sulvanite-type Cu3TaS4 [P-43m] was studied in PET-MAD-S 1.6 (machine-learned potential), where its cell volume per atom equals 20.8 Å³ per atom.
HfTi3Si2Ge2 [Pm] was studied in rev-vdW-DF2, where its cell volume per atom equals 16.2 Å³ per atom.
Within r2SCAN meta-GGA, trigonal BaPtTeS6 [No. 149] is found to have a cell volume per atom of 26.5 Å³ per atom.
Within MS2, orthorhombic GaSbO4 [No. 30] is found to have a cell volume per atom of 10.7 Å³ per atom.
monoclinic TaPtS4 [No. 10] (P = 2 GPa) was studied in optB88-vdW, where its cell volume per atom equals 19.2 Å³ per atom.
Within PET-MAD-S 1.6 (machine-learned potential), Ca2In [Pnma] (+2% biaxial strain in the (001) plane) is found to have a cell volume per atom of 32.9 Å³ per atom. Experiment gives unstrained Ca2In (Pnma) a volume of 32.53 Å³/atom (diffraction).
Within HSE06 hybrid DFT, tetragonal SrZnBiSb [No. 139] is found to have a cell volume per atom of 29.1 Å³ per atom.
Within GGA-PBEsol, Sc4InY2P7 [R-3m] (at 4.5 GPa) is found to have a cell volume per atom of 18.8 Å³ per atom.
Within GGA-PBEsol, monoclinic Fe2CoNiB4 [No. 6] (ordered, space group Pm) (remark: doubtful: it relaxed to a cell whose proportions differ from the given one's by over 8%) is found to have a cell volume per atom of 7.7 Å³ per atom.
monoclinic Ga2AlPSe3 [No. 8] was studied in r2SCAN meta-GGA, where its cell volume per atom equals 23.5 Å³ per atom.
Within HSE06 hybrid DFT, tetragonal Ba4SbTe2F [No. 139] is found to have a cell volume per atom of 40.7 Å³ per atom.
Within r2SCAN meta-GGA, tetragonal MgMn4Se2Te3 [No. 119] (↑↓↑↓ spin stacking of (110) planes) is found to have a cell volume per atom of 29.1 Å³ per atom.